{"formula": "Ta₃Ti₂WN₆", "sg": "No. 143", "case": "+2.4% (0001) biaxial strain, out-of-plane dimension fixed", "xc": "DFT-LDA", "density of states N(E) averaged over approximately E_F ± 0.4 eV [states/eV per atom]": 0.137, "energy relative to the unstrained structure [meV per atom]": 29.18, "average in-plane stress (tensile positive) [GPa]": 17.37}
{"formula": "Pb₂SiO₄", "sg": "No. 139", "measured": "Pb2SiO4 (C2): volume = 16.01 Å³/atom (diffraction)", "xc": "SevenNet-l3i5 (machine-learned potential)", "atomic volume [Å³/atom]": 13.7}